- MoWCoNi2Si4 (C2): DFT-r2SCAN lattice constant a 6.686 Å, lattice constant b 12.16 Å, lattice constant c 6.688 Å, density 7.551 g/cm³, mean distance to the nearest neighbour 2.331 Å, β of the conventional cell 113.1 °
- inverse perovskite Sc3InN: DFT-r2SCAN lattice constant a 4.463 Å, density 4.925 g/cm³, mean distance to the nearest neighbour 2.417 Å, shortest distance from Sc to its first shell of neighbours 2.232 Å, longest distance from Sc to its first shell of neighbours 2.232 Å; vs lab value: a = 4.45 Å (powder)